First-principles data

crystal	space group	case	functional	remark	volume per atom [Å³ per atom]	observed
CuGaSiSe4	Aem2	-	DFT (PBEsol)	-	22.6	-
HgZn3S3Te	R3m	biaxially strained by +0.8% in the (0001) plane	PET-MAD-S 1.6 (machine-learned potential)	-	23.2	-
Ti2Ni2SiGe	P2_1/m	under 8 GPa pressure	DFT (r2SCAN)	-	12.8	-
HfMn4Zn	F-43m	-	DFT (r2SCAN)	-	12.7	-
Si2C3	Imma	-	r2SCAN+D3(BJ)-ATM	-	11.1	-
RuPd8	I4/mmm	-	DFT (r2SCAN)	-	15.0	-
Mg2ZnHgSe4	Cm	-2% [100] uniaxial strain	DFT (r2SCAN)	-	25.9	-
Fe2CuAlC	P4/mmm	-	DFT (PBEsol)	-	10.5	-
zinc metasilicate ilmenite	-	biaxially strained by +2% in the (10-10) plane	PET-MAD-S 1.6 (machine-learned potential)	-	9.2	unstrained ZnSiO3 (C2/c): volume = 11.05 Å³/atom (diffraction)
ScIrRuB2	I-4m2	-	DFT (PBEsol)	-	12.0	-
CS2	Pbcn	at 0.5 GPa	rVV10	-	24.1	-
Mo3Pt5	P4/mmm	-	MEAM (force field)	doubtful: it relaxed to a cell whose proportions differ from the given one's by over 8%	14.9	-